Simulation summary

According to PBEsol, Fe$_2$S$_3$O$_{12}$ (No. 148) (-2% biaxial strain in the (0001) plane) has a calculated bandgap energy of 0.89 eV.
At the PBEsol level, LuYAl2O6 (I-42m, #121) shows a hole effective mass (harmonic mean over directions) of 0.996 m0.
According to PBE+D3(BJ), gamma-Ge3N4 (Fd-3m) (+2% biaxial strain in the (111) plane) has a calculated lowest direct bandgap of 1.803 eV.
At the PBE level, HgTe (No. 194) (remark: doubtful: it includes the strain energy of another functional's geometry) shows an energy difference ΔE with respect to the wurtzite phase of 197.0 meV atom⁻¹.
According to LDA, MgPbO2 (P4mm) has an electron effective mass of 0.55 m0.
According to PBEsol, NaCl-type GaN has a calculated bandgap energy of 0.33 eV. Experimentally, GaN (wurtzite, P63mc) has a band gap of 3.4 eV (optical).
According to PET-OMat-S (machine-learned potential), TiO$_2$ (No. 137) has a V/N of 10.2 Å3/atom. When TiO2 (P42/mnm) is measured, the volume is 10.39 Å³/atom (diffraction).
According to PBEsol, In$_2$Al$_3$Sb$_5$ (No. 160) has a heat of formation of -0.08 eV atom⁻¹.
At the PBEsol level, NaI (No. 225) shows a V/N of 32.9 Å3/atom. Experiment gives it a volume of 33.90 Å³/atom (diffraction).
According to PBE+D3(BJ), wurtzite InAs has a V/N of 28.9 Å3/atom. In the lab, InAs (F-43m) shows a volume of 27.79 Å³/atom (diffraction).
According to PBE, W2NbGeSi5 (I4mm) has a V/N of 14.4 Å3/atom.
According to vdW-DF-C09, Ta2MnFe (P4/mmm) (remark: doubtful: it includes the strain energy of another functional's geometry) has a heat of formation of -0.22 eV atom⁻¹.
At the PBE level, La$_3$FeAl$_2$O$_9$ (No. 123) (at 4 GPa) (remark: doubtful: the k-mesh, or the interpolation on it, may be too coarse) shows a highest spin magnetic moment among all atomic sites of 2.205 μB.
At the LAK level, PbSiGe2 (R3m) (-3% uniaxial strain along [1-100], other dimensions held) shows a calculated bandgap energy of 0.00 eV.
According to PBEsol, CaZnO$_2$ (No. 160) has a bulk modulus K of 100 GPa.
According to PBEsol, Zr$_3$GeO$_8$ (No. 47) (on the lattice of Sn3GeO8) has a calculated bandgap energy of 1.16 eV.